DFT results

r2SCAN run on tetragonal Sc₂MnPt₉ in P4/mmm, tetragonal finished: volume = 15.5 Å³/atom
MACE-MPA-0 (machine-learned potential) run on trigonal Hf₆NO in P3̄, trigonal finished: volume = 17.3 Å³/atom
PBEsol run on PtCu8 in I4/mmm finished: volume = 11.8 Å³/atom
PBEsol+D3(BJ) run on tetragonal GeS₂ in P4₂/nmc, tetragonal (remark: doubtful: it relaxed to a cell whose proportions differ from the given one's by over 8%) finished: volume = 20.8 Å³/atom; vs measured: GeS2 (I-42d): volume 22.88 Å³/atom (diffraction)
HSE06 run on WTiSiC3 in P3m1 finished: volume = 12.0 Å³/atom
PBEsol run on tetragonal Ru₄NiPt₃Al₈ in I4/mmm, tetragonal finished: volume = 13.3 Å³/atom
PBEsol run on orthorhombic K₂LiAgBr₂Cl₂ in Pmm2, orthorhombic finished: volume = 27.3 Å³/atom
PBEsol run on orthorhombic YCo in Cmcm, orthorhombic, -2% strain applied along the [100] axis finished: volume = 19.1 Å³/atom
PBEsol run on TiMoGe in Pnma, +1% uniaxial strain along [010] finished: volume = 15.5 Å³/atom
r2SCAN run on tetragonal Li₂I₃BrF₂ in I4mm, tetragonal finished: volume = 28.2 Å³/atom
PBEsol run on monoclinic K₂AgMnBr₆ in C2/m, monoclinic, spin polarisation off finished: volume = 27.0 Å³/atom
PET-MAD-S 1.6 (machine-learned potential) run on tetragonal Pb₅SnSe₃S₃ in P4/mmm, tetragonal finished: volume = 27.8 Å³/atom
r2SCAN run on monoclinic Bi₂RuTiO₆ in C2/m, monoclinic, under an applied pressure of 16 GPa finished: volume = 11.6 Å³/atom
HSE06 run on hexagonal In₃NiAl₃Ge₂ in P6̄2m, hexagonal finished: volume = 18.7 Å³/atom
MACE-MPA-0+D3(BJ) (machine-learned potential) run on Ba4Zn2N2AsP in Pm finished: volume = 24.8 Å³/atom
PBEsol run on L21 MnCo₂Al, -1.5% (001) biaxial strain finished: volume = 11.0 Å³/atom